Simulation summary

Calculations on BaLiBi [P6₃/mmc, No. 194] (+5.4% shear deformation between [0001] and [11̄00]) with DFT-PBEsol (remark: doubtful) yield an electron effective mass of 0.31 m0. Calculations on Sc₂Ir₂Al [Immm, No. 71] with DFT-HSE06 yield a mean density of states in a window of roughly ±0.2 eV centred on EF of 0.319 states/eV per atom. With DFT-r2SCAN, we obtain for scandium dioxide (ScO₂) [C2/m, No. 12] (-2.4% equibiaxial strain in (001)) (remark: doubtful) a hole effective mass mh* harmonically averaged over directions of 2.297 m0. Experiment gives WCo3 (P63/mmc) a volume of 11.69 Å³/atom (diffraction). With DFT-r2SCAN, we obtain for WCo3 [R-3m] a mean atomic volume of 11.4 Å3/atom. With rev-vdW-DF2, we obtain for platinum disulfide (PtS₂) [P6₃mc, No. 186] a hole effective mass mh* harmonically averaged over directions of 1.436 m0, a G_Hill of 29.40 GPa, a modulus of elasticity (Hill average) of 73.86 GPa, an elastic stiffness coefficient c11 of 174.1 GPa and an elastic stiffness coefficient c12 of 62.53 GPa. With HISS, we obtain for iron(III) bromide (FeBr₃) [R3̄, No. 148] (1 GPa) a calculated band gap of 2.99 eV. Calculations on CuInSbSe₄ [Imma, No. 74] with DFT-HSE06 yield a calculated band gap of 0.00 eV. Calculations on Zr₂IrRh₃ [R3̄m, No. 166] with AM05 (remark: doubtful: it includes the strain energy of another functional's geometry) yield a formation energy from the elements of -0.63 eV/atom. With PBEsol+DMFT, we obtain for Y2MnPt4As3 [P-4m2] a largest persistent d-electron local moment in the paramagnet of 3.802 Bohr magnetons and a maximum equal-time d-shell moment of 3.913 Bohr magnetons. Calculations on Cs₂NaYbCl₆ [Fm3̄m, No. 225] (-2.4% equibiaxial strain in (001)) with rSCAN (remark: 4f levels left out) yield a calculated minimum direct energy gap of 5.917 eV. With DFT-HSE06, we obtain for Sr2LuFeO6 [Fm-3m] (+1% biaxial strain in the (001) plane) (remark: not the ground state) a magnetization M of 0.30 μ_B/atom. With PBE0, we obtain for AlBiO₃ [C2/m, No. 12] (+2% equibiaxial strain in (001)) a calculated minimum direct energy gap of 4.889 eV and a 50th-percentile optical transition energy of 8.636 eV. Calculations on Ga₄SeS₃ [C2/m, No. 12] (C2/m configuration, 50% heteroatomic pairs) with HSE06+D3 yield a relative energy vs. Cm ordering of -1.800 meV per atom. With MACE-MPA-0 (machine-learned potential), we obtain for ScHfLuTi₅ [Amm2, No. 38] (remark: without LO-TO splitting) a highest optical phonon frequency at Γ of 203 1/cm. Calculations on Sc₅In₃ [C2/m, No. 12] with DFT-PBEsol yield a mean density of states in a window of roughly ±0.4 eV centred on EF of 1.119 states/eV per atom and a relative total energy (P4/mmm phase taken as zero) of -12.20 meV per atom. Calculations on KBiRu2O6 [P4/mmm] with AM05 yield a mean density of states in a window of roughly ±0.2 eV centred on EF of 0.519 states/eV per atom. With DFT-HSE06, we obtain for MgPb3Sn2Se6 [P3m1] a calculated band gap of 0.33 eV. Calculations on Sr₂LaTaO₆ [R3̄, No. 148] with MACE-MPA-0 (machine-learned potential) yield a formation energy from the elements of -3.26 eV/atom. Calculations on BaRu₂SiP [I4mm, No. 107] with CHGNet 0.3.0 (machine-learned potential) yield a mean atomic volume of 20.9 Å3/atom. Calculations on Mg2RuAl [P63/mmc] with PET-OMAD-S (machine-learned potential) yield an elastic stiffness coefficient c44 of 43.17 GPa, an isotropic Poisson ratio (VRH) of 0.306, an aggregate compressional wave velocity VP of 5.734 km/s, a polycrystalline transverse sound velocity of 3.033 km/s and a Debye temperature from elastic wave velocities of 390.1 K. Calculations on C₆H₄Br₂O₂S [Pc, No. 7] with r2SCAN+rVV10 (remark: doubtful: it includes the strain energy of another functional's geometry) yield a formation energy from the elements of -0.18 eV/atom. Calculations on Ag₃GeF₇ [R3m, No. 160] with DFT-PBEsol (remark: doubtful) yield a hole effective mass mh* harmonically averaged over directions of 2.935 m0. Calculations on C₂As₂F₁₂N₂Te₄ [P2₁/c, No. 14] (2 GPa) with HSE06+D3(BJ) yield a calculated minimum direct energy gap of 2.074 eV. With BLYP, we obtain for Sc3WHf3N8 [R-3m] a mean density of states in a window of roughly ±0.4 eV centred on EF of 0.293 states/eV per atom.